Task: estimate the PBEsol result for Mg3CdZn4O8 (Pm) (+1% uniaxial strain along [001]).
Answer: atomic volume 12.4 Å3/atom

Q: What does GFN1-xTB (tight binding) give for 2H-WSe2 (P63/mmc) (+0.5% biaxial strain in the (0001) plane)?
A: The atomic volume is 19.0 Å3/atom.
Experiment gives unstrained WSe2 (P63/mmc) a volume of 20.15 Å³/atom (diffraction).

Q: What does PBE+D3(BJ) give for KYBiTaO6 (P4mm)?
A: The atomic volume is 15.0 Å3/atom.

Q: What does revPBE give for ordered PtIn1.5Ga0.5 (P-4m2, No. 115) (at 4.5 GPa)?
A: The atomic volume is 21.2 Å3/atom.

Q: What does PBEsol give for Cd2HgSeTe2 (P3m1, No. 156) (-0.75% biaxial strain parallel to (0001))?
A: The atomic volume is 32.1 Å3/atom.

Q: What does optB88-vdW give for AgPbAs (P4_2/mmc, No. 131)?
A: The atomic volume is 30.3 Å3/atom.

Task: estimate the PET-MAD-S 1.6 (machine-learned potential) result for zinkosite (ZnSO4).
Answer: atomic volume 11.4 Å3/atom
In the lab, ZnSO4 (Pnma) shows a volume of 11.55 Å³/atom (diffraction).

Q: What does MACE-MPA-0 (machine-learned potential) give for FePtNi2 (Pmm2, No. 25)?
A: The atomic volume is 12.5 Å3/atom.

Q: What does optB88-vdW give for Ga4TeSeS2 (P3m1) (+1% uniaxial strain along [1-100])?
A: The atomic volume is 25.5 Å3/atom.

Q: What does PBE give for HfSnS4 (Cmmm, No. 65)?
A: The atomic volume is 23.4 Å3/atom.

Q: What does PBEsol give for ordered Hf0.8Zr0.2O2 (C2/m, No. 12) (at 5 GPa)?
A: The atomic volume is 10.4 Å3/atom.

Task: estimate the PET-MAD-S 1.6+D3(BJ) (machine-learned potential) result for ordered Sn0.5Ge0.5O2 (P-42_1m, No. 113).
Answer: atomic volume 10.6 Å3/atom

Task: estimate the PBE result for Dy3Ru4Ni3Ga4 (Immm, No. 71).
Answer: atomic volume 16.7 Å3/atom

Task: estimate the PBEsol result for LaZrNO2 (Pmma, No. 51) (at 10 GPa).
Answer: atomic volume 13.4 Å3/atom

Q: What does LDA give for AuSbMo2O8 (P2, No. 3)?
A: The atomic volume is 12.5 Å3/atom.

Task: estimate the PET-OMAD-S (machine-learned potential) result for PtPd3Ni2Si3 (Amm2, No. 38) (-2% uniaxial strain parallel to [001]).
Answer: atomic volume 12.9 Å3/atom

Q: What does LDA give for ordered Ta0.5Nb0.5C (P-3m1, No. 164)?
A: The atomic volume is 11.5 Å3/atom.

Task: estimate the EAM (force field) result for Co5Ag6Cu (P3m1, No. 156).
Answer: atomic volume 14.4 Å3/atom

Q: What does PET-OMat-S (machine-learned potential) give for Na9Pb4 (Cmcm, No. 63)?
A: The atomic volume is 30.5 Å3/atom.

Q: What does PBEsol give for ZnCdAl (P4mm, No. 99) (-2% uniaxial strain parallel to [110])?
A: The atomic volume is 17.9 Å3/atom.

Q: What does PBEsol give for Al2RuFeO6 (R3, No. 146) (+2.25% biaxial strain parallel to (0001)) (remark: doubtful)?
A: The atomic volume is 9.6 Å3/atom.

Task: estimate the MACE-MPA-0 (machine-learned potential) result for Ti3Nb2Ru5 (P2/m, No. 10).
Answer: atomic volume 15.2 Å3/atom

Task: estimate the r2SCAN+rVV10 result for PbZnSe2 (P6_3mc, No. 186).
Answer: atomic volume 26.8 Å3/atom

Task: estimate the PBEsol result for ScAs (P6_3/mmc, No. 194) (starting prototype: wurtzite).
Answer: atomic volume 24.4 Å3/atom
Experimentally, ScAs (Fm-3m) has a volume of 20.39 Å³/atom (diffraction).